{"formula": "MgCd₂Ir₉", "sg": "Imm2", "xc": "MACE-MPA-0 (machine-learned potential)", "E_f [eV per atom]": 0.1}
{"formula": "Rb3WO3F3", "sg": "R3", "case": "+3% shear strain between [1-100] and [11-20]", "xc": "PBEsol", "static dielectric constant κ": 8}
{"formula": "Mg6SnAl", "sg": "P4/mmm", "case": "on the lattice of Mg6GaAl", "xc": "HSE06", "calculated energy band gap [eV]": 0.0}
{"formula": "ScZn₃", "sg": "Fm3̄m", "xc": "r2SCAN", "density of electronic states g(E) within roughly 0.2 eV on either side of the Fermi level [states/eV per atom]": 0.284, "Fermi-surface average of v_F [10⁵ m/s]": 8.297}
{"formula": "AlTaO₄", "sg": "I4₁md", "xc": "r2SCAN", "wavenumber of the lowest-lying optical phonon at the Brillouin zone centre (negative if imaginary) [cm^-1]": 107.2, "κ_ph ∥ c at 300 K [W m-1 K-1]": 10.62, "expt.": "AlTaO4 (C2/m): thermal conductivity 3.9 W/(m K) (polycrystal, 94.5% dense, 298 K, laser flash with DSC heat capacity)"}
{"formula": "SrCa3O4", "sg": "P-43m", "xc": "MACE-MPA-0 (machine-learned potential)", "S-wave velocity of the polycrystalline material [km/s]": 2.854, "Debye characteristic temperature from elastic data [K]": 354.8}
{"formula": "V₂SiMoC₄", "sg": "P3m1", "xc": "BLYP", "remark": "doubtful: it includes the strain energy of another functional's geometry", "E_f [eV per atom]": 0.0}
{"formula": "Al₂B", "sg": "P3̄m1", "xc": "optB86b-vdW", "E_f [eV per atom]": 0.0}
{"formula": "RbAu₃Te₂", "sg": "P3̄m1", "xc": "PBEsol+D3(BJ)", "remark": "doubtful: it relaxed to a cell whose proportions differ from the given one's by over 8%; without LO-TO splitting", "maximum zone-center phonon frequency (no LO-TO splitting) [cm^-1]": 211}
{"formula": "Be₂Zn₄Se₄STe", "sg": "P1", "xc": "AM05", "remark": "doubtful: it includes the strain energy of another functional's geometry", "E_f [eV per atom]": -0.6}
{"formula": "O", "sg": "Cmcm", "xc": "rVV10", "cell volume per atom [A^3/atom]": 12}
{"formula": "Cs2CdSnI6", "sg": "Fm-3m", "xc": "HSE06", "cell volume per atom [A^3/atom]": 46}
{"formula": "Cs2PdSe2", "sg": "Immm", "xc": "r2SCAN", "cell volume per atom [A^3/atom]": 33}
{"formula": "ordered RuGe₀.₂Si₀.₈", "sg": "P4/mmm", "xc": "HSE06", "remark": "doubtful: the k-mesh, or the interpolation on it, may be too coarse", "density of electronic states g(E) within roughly 0.2 eV on either side of the Fermi level [states/eV per atom]": 0.084}
{"formula": "Ge₂SnTe₄", "sg": "C2/m", "xc": "HSE06", "calculated energy band gap [eV]": 0.0}
{"formula": "Cd₅SnS₅Te", "sg": "P3m1", "xc": "r2SCAN", "arithmetic mean of the Voigt and Reuss shear moduli [GPa]": 12.72, "Hill-averaged Young's modulus [GPa]": 36.00, "elastic modulus C11 [GPa]": 96.49, "elastic modulus C12 [GPa]": 60.38, "elastic modulus C13 [GPa]": 47.90}